Calculated properties

rSCAN gives InGa3As4 [R3m, #160] a calculated bandgap of 0.33 eV. When In0.25Ga0.75As (alloy, F-43m) is measured, the band gap is 1.18 eV (film, strained on GaAs, optical measurement). TASK predicts that MgZn3Se2Te2 [P3m1, #156] has a calculated bandgap of 2.20 eV. HSE06 gives LaMgAuAg [R3m, #160] a calculated bandgap of 0.00 eV. MS-B86bl predicts that V6IrAl [Pm-3] has a calculated bandgap of 0.00 eV. HSE06 gives CrMo [Fd-3m] (on the lattice of VMo) a calculated bandgap of 0.00 eV. HSE06 predicts that MnNi [Pmma] (on the lattice of MnPt) has a calculated bandgap of 0.00 eV. In the lab, unstrained MnNi (L1_0, P4/mmm) shows a band gap of 0 eV (a metal, no gap). HSE06 predicts that Fe4Al3 [I4/mmm, #139] has a calculated bandgap of 0.00 eV. HSE06 predicts that Pt3Ge [I4/mcm, #140] has a calculated bandgap of 0.00 eV. rMS-RPBEl gives Ru2PtAl3 [P4/mmm, #123] a calculated bandgap of 0.00 eV. AM05+SOC predicts that MgVO2 [C2/m, #12] (under uniaxial strain of +2% in the [100] direction, other dimensions fixed) (remark: doubtful: the gap is so narrow that the bands may be crossed or inverted) has a calculated bandgap of 0.05 eV. HSE06 gives CsRbHOCl [P1, #1] ((001)-plane biaxial strain: +1.5%, cell clamped out of plane) a calculated bandgap of 4.61 eV. PBEsol+DMFT predicts that Ir2Cu2Rh [C2/m, #12] has a calculated bandgap of 0.00 eV. HSE06 predicts that GeSb2Se4 [R-3m, #166] (external pressure of 1.5 GPa) has a calculated bandgap of 0.21 eV. HSE06 predicts that ScCuSi [P63/mmc, #194] has a calculated bandgap of 0.00 eV. HSE12s+SOC predicts that BaCuSi [P63/mmc, #194] has a calculated bandgap of 0.00 eV. vdW-DF3-opt2 gives AuPd [P3m1] a calculated bandgap of 0.00 eV. WC gives GaAl2BAs4 [R3m, #160] (same cell size and shape as GaAl2BP4) a calculated bandgap of 0.68 eV. HSE06 predicts that Ba4SbTe2Cl [I4/mmm, #139] (same cell size and shape as Sr4SbTe2Cl) has a calculated bandgap of 0.64 eV. HSEsol predicts that PtIn2 [Fm-3m, #225] ([110], [001] shear strain component = +1.5%) has a calculated bandgap of 0.00 eV. DD-RSH-CAM predicts that NaPtPS2O2 [Ima2, #46] has a calculated bandgap of 4.91 eV. HSE06 gives Sn2GeSi7 [R3m] a calculated bandgap of 0.59 eV. evGW0@PBEsol predicts that Na2HgSe2 [I4/mmm, #139] (-1.6% (001) biaxial strain) has a calculated bandgap of 2.61 eV. r2SCAN predicts that CoNi2Cd3 [P4/mmm, #123] (same cell size and shape as CoNi2Ga3) has a calculated bandgap of 0.00 eV. evGW0@r2SCAN predicts that Ag2Se [Cmcm] (on the lattice of Ag2S) has a calculated bandgap of 1.33 eV. When unstrained Ag2Se (P212121) is measured, the band gap is 0.2 eV (polycrystal).